First-principles data

Formula	Space group	Case	measured	Theory	Computed smallest valence-to-conduction band gap at the same k-point [eV]
zinc-blende Si<sub>0.5</sub>Ge<sub>0.5</sub>	F-43m	-	-	revPBE	1.378
In2AlP2Sb	Imm2	+0.75% biaxial strain in the (100) plane	-	HSE06@PBE	0.828
SnSSe	-	sheet	-	DFT-LDA	1.050
pyrochlore Lu2Ti2O7	Fd-3m	-	-	r²SCAN+rVV10	3.115
ordered In<sub>0.5</sub>Sc<sub>0.25</sub>Al<sub>0.25</sub>N	Pm	on the lattice of In2GaAlN4	-	HSE	2.218
cubic BaTiO<sub>3</sub>	-	+2.4% biaxial strain in the (001) plane, other dimensions held	unstrained BaTiO3 (Pm-3m): band gap 3.41 eV (thermal gap from high-temperature equilibrium conductivity (above 600 C), conductivity minimum vs PO2)	GW (G0W0@LDA)	3.096
BeCdNI	P3m1	at 5 GPa	-	DFT-LDA	0.845
Cu<sub>3</sub>TeS<sub>3</sub>Cl	R3m	-2.4% biaxial strain in the (10-10) plane	-	r²SCAN0	2.563
VOF<sub>3</sub>	Pnc2	+1.5% biaxial strain in the (100) plane, other dimensions held	-	GGA-PBE	2.218
K3TaNb2O9	Cm	+3% biaxial strain in the (001) plane	-	r²SCAN	3.117
Y<sub>2</sub>O<sub>2</sub>Se	P-3m1	-	-	HSE06@PBE	3.410
Hf2ZrS6	C2/m	-4.5% biaxial strain in the (001) plane, other dimensions held	-	PBE0@PBE	1.936
BaZnSeTe	R3m	-	-	HSE06@PBE	1.733
ordered Sn<sub>0.75</sub>Ge<sub>0.25</sub>O	P2<sub>1</sub>	-1% biaxial strain in the (010) plane	-	HSE06@PBE	2.185
ordered W<sub>0.5</sub>Mo<sub>0.5</sub>STe	P3m1	-	-	HSE	1.584
ordered MgSn<sub>0.5</sub>Ge<sub>0.5</sub>O<sub>3</sub>	R3	+1% uniaxial strain along [11-20]	-	r²SCAN+rVV10	3.693
La<sub>2</sub>Si<sub>2</sub>O<sub>7</sub>	Fd-3m	-2.4% uniaxial strain along [001], other dimensions held	-	HSE	5.730
GeSi<sub>5</sub>	P3m1	-1% biaxial strain in the (0001) plane	-	HSE06@PBE	1.535
ordered SrTi<sub>0.5</sub>Zr<sub>0.5</sub>O<sub>3</sub>	P4/mmm	on the lattice of Ca2TiZrO6	-	HSE	4.082
ordered Sc<sub>0.5</sub>Ga<sub>0.5</sub>N	P3m1	-	-	GW (G0W0@PBE)	3.213
ordered Mg<sub>0.5</sub>Zn<sub>0.5</sub>O	P3m1	-	Mg0.5Zn0.5O (alloy, P63mc): band gap 4.5 eV (film)	GW (G0W0@LDA)	3.663
ordered Ga<sub>0.5</sub>Al<sub>0.5</sub>Sb	R3m	+1.2% biaxial strain in the (0001) plane	-	HSE06@PBE	0.568
CaH2O2	P-3m1	+1.5% biaxial strain in the (0001) plane	-	GW (G0W0@PBE)	6.693
alpha-Si3N4	P31c	+0.5% biaxial strain in the (0001) plane	unstrained Si3N4 (P31c): optical gap 5.6 eV (powder, diffuse reflectance edge)	LAK	5.704